Computed values

Crystal	Symmetry	lab value	Method	Volume [Å³/atom]
CaCr2O6	C2/m	-	r²SCAN+U	11.7
Y4C7	P21/c	-	r²SCAN	14.5
TiO(SO4)	No. 62	volume 12.95 Å³/atom (298 K, diffraction)	HSE06	13.7
Cu2InSe3	No. 9	-	r²SCAN	23.0
NdAlGe	No. 109	-	r²SCAN	22.2
Li8SiO6	No. 185	volume 9.03 Å³/atom (diffraction)	r²SCAN+rVV10	8.8
NaPr3Ge4O13	P-1	-	r²SCAN	13.5
HoAsO4	I41/amd	-	r²SCAN+rVV10	12.8
ordered Cd0.8Zn0.2Te	No. 82	-	r²SCAN	33.7
BaSnSb2	Pnma	-	r²SCAN+rVV10	34.8
Y5Sb4Te	No. 71	-	r²SCAN+rVV10	29.4
In2GeTe	No. 122	-	HSEsol	31.6
AgHg2BS4	I-4	-	r²SCAN	20.8
Mg2ZnBN3	P63/mmc	-	HSE06	12.1
GdMoB4	No. 55	-	r²SCAN	10.7
Hf8C3N4	No. 12	-	r²SCAN	12.7